First-principles data

Mo<sub>2</sub>NbTaP<sub>4</sub> (Imm2, No. 44); GGA-PBE; enthalpy of formation: -0.8 eV per atom
Na<sub>2</sub>H<sub>3</sub>CO<sub>4</sub>F (P2<sub>1</sub>/m, No. 11); PBE+D3(BJ) (remark: doubtful); hole eff. mass (directional harmonic avg.): 5.653 m_0
ZnMgGe<sub>2</sub>O<sub>6</sub> (R3, No. 146), under uniaxial strain of -2.4% in the [11-20] direction; rigid-ion Morse (force field); cell volume per atom: 10 Å³ per atom
V<sub>2</sub>SiC (P4/mmm, No. 123); r²SCAN; Θ<sub>D</sub> (elastic): 646.8 K
SnSi4C7 (P-6); PBE+D3 (remark: doubtful: the gap is so narrow that the bands may be inverted); hole eff. mass (directional harmonic avg.): 0.114 m_0
BiSbS<sub>3</sub>, 2D sheet; HSE; calculated lowest direct bandgap: 1.686 eV
Zn<sub>3</sub>CdS<sub>2</sub>Se<sub>2</sub> (R3m, No. 160), +2.4% (11-20) biaxial strain, out-of-plane dimension fixed; GGA-PBEsol; calculated lowest direct bandgap: 0.955 eV
ordered Cd<sub>0.5</sub>Hg<sub>0.5</sub>Br<sub>2</sub> (P-4m2, No. 115); PBE+D3; hole eff. mass (directional harmonic avg.): 0.832 m_0; Voigt–Reuss–Hill shear modulus: 3.71 GPa; Young's modulus E in the Hill approximation: 10.29 GPa; c<sub>11</sub>: 33.17 GPa; c<sub>12</sub>: 5.31 GPa
Al<sub>2</sub>InBN<sub>4</sub> (P3m1, No. 156); GGA-PBEsol; cell volume per atom: 11 Å³ per atom
CuCo<sub>2</sub>Ru (Imm2, No. 44), under uniaxial strain of -3% in the [010] direction; SevenNet-0 (machine-learned potential); elastic strain energy: 5.647 meV atom⁻¹; uniaxial normal stress (compression negative): -5.215 GPa
Al<sub>2</sub>GaP<sub>3</sub> (P3m1, No. 156); GGA-PBEsol; cell volume per atom: 20 Å³ per atom
Co<sub>3</sub>PtPd<sub>2</sub>O<sub>6</sub> (C2/m, No. 12), biaxially strained by +0.75% in the (010) plane; PET-OMAD-S (machine-learned potential); cell volume per atom: 10 Å³ per atom
CuEuC<sub>4</sub> (I4/mmm, No. 139); PBE+U; enthalpy of formation: 0.7 eV per atom
ordered Sn<sub>0.5</sub>Si<sub>0.5</sub>O<sub>2</sub> (Cmmm, No. 65); GGA-PBE; cell volume per atom: 10 Å³ per atom
Sn<sub>3</sub>ZrS<sub>4</sub>Se<sub>4</sub> (P3m1, No. 156); PET-MAD-S 1.6+D3(BJ) (machine-learned potential); c<sub>44</sub>: 11.35 GPa
bronze-phase TiO<sub>2</sub>, +3.6% [001] uniaxial strain, lateral dimensions fixed; GFN1-xTB (tight binding) (remark: doubtful); electron band mass: 2.55 m_0; vs observed: unstrained TiO2 (anatase, I41/amd): electron mass = 1 m_e (smallest effective mass, slightly oxygen-deficient)
SnO (Pmn21), +3.6% shear strain between [001] and [100]; HSE06@PBE; calculated electronic band gap: 2.0 eV; vs observed: unstrained SnO (P4/nmm): band gap = 0.7 eV
CrWTe<sub>4</sub> (P-6m2, No. 187); rev-vdW-DF2; cell parameter a: 3.580 Å; lattice parameter c: 13.80 Å; crystal density: 8.088 g/cm^3; mean nearest-neighbour (NN) spacing: 2.712 Å; smallest first-neighbour distance of tungsten: 2.745 Å; first-shell W bond distance (max.): 2.745 Å
ordered AuCl<sub>0.5</sub>Br<sub>0.5</sub> (P4/mmm, No. 123); WC; ⟨v<sub>F</sub>⟩: 2.391 10⁵ m/s
HgZnS2 (P3m1); GGA-PBEsol; cell volume per atom: 22 Å³ per atom
ordered MoS<sub>1.5</sub>Te<sub>0.5</sub> (Imm2, No. 44), under 2 GPa; PBE+D3(BJ); hole eff. mass (directional harmonic avg.): 2.655 m_0
Ta2WGe6 (C222); r²SCAN; DOS within ~0.2 eV of E<sub>F</sub>: 0.271 states/eV per atom
ordered Hf<sub>0.4</sub>Ti<sub>0.6</sub>N (R-3m, No. 166), under uniaxial strain of -0.5% in the [0001] direction; GGA-PBE; average transverse strain: 0.142 %
Y3GaAlN5 (Cm); MACE-MPA-0 (machine-learned potential) (remark: without LO-TO splitting); highest-frequency Γ mode without LO–TO splitting: 578 cm⁻¹
MoW<sub>2</sub>S<sub>9</sub> (Cmmm, No. 65); PET-OMAD-S (machine-learned potential); Voigt–Reuss–Hill shear modulus: 35.12 GPa; Young's modulus E in the Hill approximation: 90.93 GPa
Sm<sub>2</sub>Gd<sub>3</sub>Si<sub>10</sub> (P6/mmm, No. 191); PBE+U; cell volume per atom: 20 Å³ per atom
SnF<sub>4</sub> (I4/mmm, No. 139), biaxially strained by -0.8% in the (001) plane; r2SCAN+D3(BJ) (remark: doubtful); hole eff. mass (directional harmonic avg.): 2.998 m_0
Pt<sub>3</sub>Pd<sub>2</sub> (R-3m, No. 166); MACE-MPA-0 (machine-learned potential); compression modulus: 213 GPa
ordered Mg<sub>0.5</sub>Zn<sub>0.5</sub>O (P3m1, No. 156); HSE06@PBE; calculated electronic band gap: 3.7 eV; vs observed: Mg0.5Zn0.5O (alloy): band gap = 4.5 eV (film)
CuAu-ordered In<sub>0.5</sub>Ga<sub>0.5</sub>P (P-4m2, No. 115); GGA-PBEsol; electron band mass: 0.08 m_0; vs observed: In0.5Ga0.5P (alloy, F-43m): electron mass = 0.092 m_e (film, optically detected cyclotron resonance)
NiRu<sub>2</sub>Pt (P-6m2, No. 187); GGA-PBE; DOS within ~0.2 eV of E<sub>F</sub>: 1.345 states/eV per atom; ⟨v<sub>F</sub>⟩: 2.949 10⁵ m/s; free-carrier plasma energy averaged over all directions: 5.612 eV; Drude ħω_p (ab-plane component): 5.941 eV; unscreened plasma frequency along c: 4.888 eV; directionally averaged resistivity–mean free path product: 6.767 10⁻¹⁶ Ω m²
PdNiAu2Sn4 (P-3m1), +2.4% biaxial strain in the (0001) plane; GGA-PBEsol; DOS within ~0.2 eV of E<sub>F</sub>: 0.455 states/eV per atom; elastic strain energy: 9.745 meV atom⁻¹; mean in-plane normal stress in the tension-positive convention: 3.323 GPa